Simulation summary

Compound	Space group	System	Functional	Volume per atom [Å3/atom]	experiment
WO3	Cmcm	-	vdW-DF-cx	14.1	WO3 (P21/c): volume = 13.24 Å³/atom (diffraction)
rhombohedral LiAgF2	R-3m	-	GGA-PBE	12.6	-
tetragonal Cd2ZnTe3	I-4m2	pressurized to 1 GPa	SevenNet-0+D3(BJ) (machine-learned potential)	31.7	-
hexagonal Mo3NbS8	P-6m2	-	PBEsol+D3(BJ)-ATM	16.8	-
cubic VIr3	Pm-3m	-	GGA-PBEsol	13.7	volume = 13.85 Å³/atom (diffraction)
monoclinic CuGe4Se2Te3	Cm	-	GGA-PBEsol	22.7	-
rhombohedral ZrSi3O8	R3m	pressurized to 1 GPa	WC	20.0	-
tetragonal TaVS5	I4mm	pressurized to 4.5 GPa	GGA-PBEsol	28.3	-
fcc Sb	Fm-3m	-	r²SCAN	27.0	volume = 24.49 Å³/atom (diffraction)
rhombohedral SnSi11	R3	-	GFN1-xTB (tight binding)	22.6	-
Ru2Ni	P4/nmm	-1% biaxial strain in the (100) plane	r²SCAN	12.5	-
orthorhombic AlB3P4	Imm2	-	PBE+D3(BJ)	17.0	-
tetragonal MoCoCuAl6	I4mm	-	PET-OMat-S (machine-learned potential)	16.6	-
tetragonal Li3Mn8O16	P-4m2	-	PBE+U	10.9	-
trigonal AlBNP	P3m1	(0001)-plane biaxial strain: +2%	GGA-PBE	12.0	-
orthorhombic Si3NbC4	Cmmm	-	r²SCAN	9.2	-